[DFT (r2SCAN)] YRu₂RhGa₄ (R-3m, rhombohedral): Ga 4s PDOS per atom integrated over occupied states = 1.0, occupied Ga 4s band centre relative to EF = -7.13 eV, Ga 4p PDOS per atom integrated over occupied states = 2.0, occupied Ga 4p band centre relative to EF = -3.58 eV
[r2SCAN+U shifted to the HSE06 gap] NaUI₄Br₂ (C2, monoclinic): long-wavelength index of refraction = 2.08, ε∞ = 4.32, refractive index at 589 nm = 2.68, long-wavelength birefringence = 0.085, refractive-index anisotropy at 589 nm = 0.300, direct absorption edge (α = 1 μm⁻¹) = 2.02 eV
[DFT (r2SCAN)] YMgSi₂ (I4₁/amd, tetragonal): λ at the reflectance dip = 440 nm, reflectance at the local minimum of the reflection spectrum = 50 %
[DFT (r2SCAN)] SrRhIrAs₂ (I-4m2, tetragonal): reflectance at 450 nm = 39 %, reflectance at 550 nm = 38 %, reflectance at 633 nm = 43 %, reflectance at 650 nm = 43 %
[DFT (r2SCAN)] La₂Rh₃In₅ (Cmc2₁, orthorhombic): mean La Bader volume = 22.1 Å³, mean Rh Bader volume = 23.2 Å³, mean In Bader volume = 21.8 Å³
[r2SCAN+rVV10] Ag2BiCl5 (C2/c): energy separation ΔE to the next valence band = 0.03 eV
[r2SCAN shifted to the HSE06 gap] K₃BiTa₂O₉ (P-3m1, trigonal): long-wavelength index of refraction = 2.10, ε∞ = 4.43, refractive index at 589 nm = 2.18, long-wavelength birefringence = 0.004, refractive-index anisotropy at 589 nm = 0.006, V-number = 20
[DFT (r2SCAN)] CuAgZnAl (P4mm, tetragonal): average net Bader charge per Cu atom = -0.90 e, average net Bader charge per Ag atom = -0.60 e, average net Bader charge per Zn atom = 0.22 e, average net Bader charge per Al atom = 1.29 e
[r2SCAN+rVV10] urea phase I (CH₄ON₂): elastic stiffness constant C11 = 19.4 GPa, elastic stiffness constant C12 = 19.0 GPa, elastic stiffness constant C13 = 12.1 GPa, elastic stiffness constant C33 = 77.3 GPa, elastic stiffness constant C44 = 9.2 GPa, elastic stiffness constant C66 = 23.9 GPa; vs expt.: C11 = 11.7 GPa (293 K, adiabatic constants), C12 = 10.7 GPa (293 K, adiabatic constants), C13 = 9.2 GPa (293 K, adiabatic constants), C33 = 51 GPa (298 K, adiabatic constants), C44 = 6.2 GPa (293 K, adiabatic constants), C66 = 10.6 GPa (293 K, adiabatic constants)
[DFT (r2SCAN)] TiMoB2 (Pmc21): mean Ti Bader volume = 8.6 Å³, mean Mo Bader volume = 14.0 Å³, mean B Bader volume = 9.3 Å³
[r2SCAN+rVV10] KPtCl₆ (C2/c, monoclinic): electronic density of states at the Fermi level N(EF) = 0.54 per eV per atom
[r2SCAN+rVV10] Tl3CrNp3Se8 (R-3m): V/N = 29.9 Å3/atom
[DFT (r2SCAN)] NiPd₂Cu (P4/mmm, tetragonal): reflectance at 450 nm = 59 %, reflectance at 550 nm = 64 %, reflectance at 633 nm = 68 %, reflectance at 650 nm = 69 %
[DFT (r2SCAN)] KAlCr2O8 (P-3m1): formation energy from the elements = -2.22 eV/atom
[r2SCAN+rVV10] CsRbSr2Bi2 (P4mm): Cs 5p PDOS per atom integrated over occupied states = 6.0, occupied Cs 5p band centre relative to the VBM = -9.28 eV, Rb 4p PDOS per atom integrated over occupied states = 6.0, occupied Rb 4p band centre relative to the VBM = -12.08 eV, Bi 6s PDOS per atom integrated over occupied states = 1.8, occupied Bi 6s band centre relative to the VBM = -9.14 eV
[DFT (r2SCAN)] MoO₃ (Pna2₁, orthorhombic): electric field gradient Vzz at Mo = -9.14 ×10²¹ V/m², molybdenum electric field gradient (EFG) asymmetry parameter = 0.71, Mo NQCC (absolute value) = 4.86 MHz, highest-frequency Mo NQR line = 1.35 MHz